| crystal | space group | system | observed | theory | remark | result |
|---|---|---|---|---|---|---|
| K₂Pb₂Si₂O₇ | P3̄ | - | - | HSEsol | - | calculated largest E_g near the Fermi energy 4.161 eV; calculated gap between the highest occupied and lowest unoccupied levels 4.161 eV |
| ordered Cd₀.₅Zn₀.₅Ga₂O₄ | F4̄3m | Ge incorporated on the Ga sublattice, 1 out of 8 | - | PBEsol | - | calculated largest E_g near the Fermi energy 1.689 eV; calculated gap between the highest occupied and lowest unoccupied levels 0.000 eV |
| Mg₃MnTe₄ | P4̄m2 | - | - | LDA | - | calculated largest E_g near the Fermi energy 1.644 eV; calculated gap between the highest occupied and lowest unoccupied levels 1.644 eV |
| In3GaP4 | Amm2 | - | In0.75Ga0.25P (P63mc): band gap = 1.6 eV (nanostructure, 10 K, photoluminescence assigned to band-to-band emission) | revPBE+D3(BJ) | - | calculated largest E_g near the Fermi energy 0.662 eV; calculated gap between the highest occupied and lowest unoccupied levels 0.662 eV |
| MoO3-II | P21/m | V substituting for Mo, 1 in 8 | undoped MoO3 (Pnma): band gap = 2.9 eV (direct) | r2SCAN | doubtful: the moment doesn't fit the electron count, so bands are partly filled on this k-mesh | calculated largest E_g near the Fermi energy 1.557 eV; calculated gap between the highest occupied and lowest unoccupied levels 0.000 eV |
| orthorhombic CaCl₂ | Pnnm | - | band gap = 10.5 eV (single crystal, XPS and quantum yield) | PBE+D3(BJ) | - | calculated largest E_g near the Fermi energy 5.380 eV; calculated gap between the highest occupied and lowest unoccupied levels 5.380 eV |
| ordered Al₀.₇₅In₀.₂₅P₀.₂₅As₀.₇₅ | Amm2 | - | - | HSEsol | - | calculated largest E_g near the Fermi energy 1.966 eV; calculated gap between the highest occupied and lowest unoccupied levels 1.966 eV |
| Sr₃P₄ | P1 | - | - | r2SCAN | - | calculated largest E_g near the Fermi energy 1.122 eV; calculated gap between the highest occupied and lowest unoccupied levels 1.122 eV |
| RbKCl2 | P4/mmm | Sr substituting for K, 1 in 8 | - | LDA | doubtful: the moment doesn't fit the electron count, so bands are partly filled on this k-mesh | calculated largest E_g near the Fermi energy 4.612 eV; calculated gap between the highest occupied and lowest unoccupied levels 0.000 eV |
| Li2GaAlO4 | C2221 | Ag substituting for Li (site 1 of 2), 1 in 8 | - | PBE | - | calculated largest E_g near the Fermi energy 2.471 eV; calculated gap between the highest occupied and lowest unoccupied levels 2.471 eV |
| Sr₁₂Si₈Sb₁₅Se | P1 | - | - | r2SCAN | - | calculated largest E_g near the Fermi energy 0.764 eV; calculated gap between the highest occupied and lowest unoccupied levels 0.000 eV |
| ordered Ga₀.₅Al₀.₅P₀.₂₅As₀.₇₅ | P4̄m2 | - | - | r2SCAN+D3(BJ)-ATM | - | calculated largest E_g near the Fermi energy 1.569 eV; calculated gap between the highest occupied and lowest unoccupied levels 1.569 eV |
| BAlP₂ | R3m | - | - | HSE06 | doubtful | calculated largest E_g near the Fermi energy 1.258 eV; calculated gap between the highest occupied and lowest unoccupied levels 1.258 eV |
| Ca₃PbF₈ | Pm3̄m | neutral O interstitial defect, periodic cell with 24 atoms | - | PBE | - | calculated largest E_g near the Fermi energy 2.845 eV; calculated gap between the highest occupied and lowest unoccupied levels 2.267 eV |
| ordered Mg₀.₅Zn₀.₅O | Pmn2₁ | Mn incorporated on the Zn sublattice, 1 out of 8 | Mg0.5Zn0.5O (alloy): band gap = 4.5 eV (film) | PBE | - | calculated largest E_g near the Fermi energy 0.721 eV; calculated gap between the highest occupied and lowest unoccupied levels 0.429 eV |
| LiCrS₂ | C2/m | - | LiCrS2 (P-3m1): ordered moment = 2.26 μB (powder, for Cr, neutron diffraction) | r2SCANh | - | calculated largest E_g near the Fermi energy 2.137 eV; calculated gap between the highest occupied and lowest unoccupied levels 2.137 eV; maximum local spin moment 2.934 μB |